DFT results

AgHTe [P2$_1$/m, no. 11] / PBEsol / volume: 19 Å³ per atom
In$_3$Ga$_3$SbAs$_5$ [Pmm2, no. 25] / PET-OMAD-S (machine-learned potential) / volume: 26 Å³ per atom
GaN [P42/mnm], at 8 GPa / PBEsol / volume: 11 Å³ per atom [experiment: GaN (P63mc) at ambient pressure: volume 11.52 Å³/atom (diffraction)]
tetragonal SiS$_2$ [I$\bar{4}$2d, no. 122] / LDA / volume: 21 Å³ per atom [experiment: volume 21.34 Å³/atom (diffraction)]
KLi$_2$VO$_4$ [I$\bar{4}$2m, no. 121] / PET-MAD-S 1.6 (machine-learned potential) / volume: 12 Å³ per atom
ordered Zn$_{0.25}$Hg$_{0.75}$Te [Amm2, no. 38] / PBEsol / volume: 33 Å³ per atom
IrSF [P3m1], at 2 GPa / vdW-DF-C09 / volume: 14 Å³ per atom
rock-salt CdS [Fm-3m], +2% biaxial strain in the (001) plane / PET-OMat-S (machine-learned potential) / volume: 21 Å³ per atom [experiment: unstrained CdS (F-43m): volume 24.81 Å³/atom (diffraction)]
In [I4/mmm] / HSE03 / volume: 27 Å³ per atom [experiment: volume 26.14 Å³/atom (diffraction)]
Gd$_2$Si$_2$O$_7$ [C2/m, no. 12], +0.75% biaxial strain parallel to (100) / MACE-MPA-0 (machine-learned potential) / volume: 14 Å³ per atom [experiment: unstrained Gd2Si2O7 (P-1): volume 12.29 Å³/atom (diffraction)]
zinc-blende AlAs / WC / volume: 23 Å³ per atom [experiment: volume 22.67 Å³/atom (diffraction)]
ordered In$_{0.25}$Ga$_{0.25}$Al$_{0.5}$P$_{0.5}$Sb$_{0.5}$ [P2, no. 3] / MS2 / volume: 26 Å³ per atom
YIn$_3$O$_6$ [R3, no. 146] / MACE-MPA-0 (machine-learned potential) / volume: 14 Å³ per atom
Ta$_2$RuAl$_3$ [R$\bar{3}$m, no. 166] / PBEsol / volume: 15 Å³ per atom
Ca$_3$Cu$_2$ [P$\bar{3}$m1, no. 164] / PBEsol / volume: 26 Å³ per atom
PbSnSe2 [R3m] / optB88-vdW / volume: 30 Å³ per atom
scheelite-type CaMoO$_4$ [I4$_1$/a, no. 88], uniaxially strained by -1% along [001] / MACE-MPA-0 (machine-learned potential) / volume: 14 Å³ per atom [experiment: unstrained CaMoO4 (I41/a): volume 12.98 Å³/atom (diffraction)]
LiCu$_3$TiTe$_4$ [P$\bar{4}$3m, no. 215], +1.5% biaxial strain parallel to (111) / PET-MAD-S 1.6 (machine-learned potential) / volume: 25 Å³ per atom
Lu$_3$GaC [Pm$\bar{3}$m, no. 221] / HSE03 / volume: 21 Å³ per atom
Y$_3$AsS$_2$ [P$\bar{3}$m1, no. 164] / LDA / volume: 21 Å³ per atom
BaIrSiO6 [P312], -2% uniaxial strain along [11-20] / r2SCAN / volume: 14 Å³ per atom
CuAgCoBr$_4$ [I$\bar{4}$, no. 82], uniaxially strained by +3% along [110] / CHGNet 0.3.0 (machine-learned potential) / volume: 29 Å³ per atom
InB$_4$P$_3$As$_2$ [R3m, no. 160], at p = 6 GPa / r2SCAN / volume: 14 Å³ per atom
Sc3As2S [P-3m1] / LDA / volume: 18 Å³ per atom